Si3C2Ge (C2221) / PET-OMat-S (machine-learned potential) / Hill-averaged shear modulus GH 109.4 GPa / Hill Young's modulus EH 262.4 GPa / isotropic Poisson ratio (VRH) 0.199 / HV (empirical estimate) 16.52 GPa / speed of sound (longitudinal, polycrystalline) 8.863 km/s / S-wave velocity of the polycrystalline material 5.433 km/s
HfO2 (P21212) / optB88-vdW / atomic volume 11.0 Å³ per atom; vs lab value: HfO2 (P21/c): volume 11.53 Å³/atom (diffraction)
hexagonal HfN (hafnium nitride) (P6₃/mmc) / SevenNet-0 (machine-learned potential) / atomic volume 11.7 Å³ per atom; vs lab value: HfN (Fm-3m): volume 11.53 Å³/atom (diffraction)
cubic ordered Mg₀.₇₅Cd₀.₂₅O (P4̄3m) / MACE-MPA-0+D3(BJ) (machine-learned potential) / S-wave velocity of the polycrystalline material 3.034 km/s / ΘD (elastic) 432.4 K